Simulation summary

As measured, SbK3 (Fm-3m) has a volume of 38.29 Å³/atom (diffraction). Calculations on cubic SbK₃ [Fm-3m, cubic] with SevenNet-l3i5 (machine-learned potential) yield a volume of 39.5 Å³/atom.
With PET-OMAD-S (machine-learned potential), we obtain for WSe₃ [P6/mmm, hexagonal] (at p = 8 GPa) a volume of 28.2 Å³/atom.
With PET-OMat-S (machine-learned potential), we obtain for ZnCdS₂ [P3m1, trigonal] (uniaxial strain ε = -2.4% along [0001]) a volume of 22.9 Å³/atom.
With DFT-PBE, we obtain for SnSi₂O₆ [C2, monoclinic] (at p = 3 GPa) a volume of 13.6 Å³/atom.
With rigid-ion Morse (force field), we obtain for TiSnSrBaO₆ [Pmmm, orthorhombic] a volume of 13.1 Å³/atom.
With CHGNet 0.3.0 (machine-learned potential), we obtain for RbCdF3 [Pm-3m] a volume of 18.3 Å³/atom.
When unstrained Ca3SbN (Pm-3m) is measured, the volume is 22.87 Å³/atom (diffraction). Calculations on antiperovskite Ca₃SbN (uniaxial strain ε = +1% along [110]) with PW91 yield a volume of 23.1 Å³/atom.
With DFT-PBEsol, we obtain for MoWO₆ [Fm-3m, cubic] (-2.4% (001) biaxial strain) a volume of 13.1 Å³/atom.
Experiment gives unstrained PbSe (Fm-3m) a volume of 28.71 Å³/atom (diffraction). With GFN1-xTB (tight binding), we obtain for PbSe [Cmcm] (+1.2% uniaxial strain along [100]) (remark: doubtful: it relaxed to a cell whose proportions differ from the given one's by over 8%) a volume of 26.0 Å³/atom.
With MACE-MPA-0 (machine-learned potential), we obtain for Cd₂SSe [P3m1, trigonal] (P3m1 ordering, 50% unlike pairs) a volume of 28.2 Å³/atom.
With PET-MAD-S 1.6 (machine-learned potential), we obtain for Ge₇C [P3m1, trigonal] a volume of 20.1 Å³/atom.
With DFT-PBE, we obtain for CdSbAlS₄ [I-4, tetragonal] a volume of 25.9 Å³/atom.
With RPBE, we obtain for C15 Laves phase BaPd2 [Fd-3m] (+0.8% biaxial strain in the (001) plane) a volume of 23.0 Å³/atom.
With rigid-ion Morse (force field), we obtain for ZrSi₂O₆ [C222, orthorhombic] (at p = 3 GPa) a volume of 17.2 Å³/atom.
With DFT-PBE, we obtain for Hg₄CdSe₅ [I-4m2, tetragonal] a volume of 31.3 Å³/atom.
With MACE-MPA-0 (machine-learned potential), we obtain for wurtzite AlP a volume of 20.8 Å³/atom.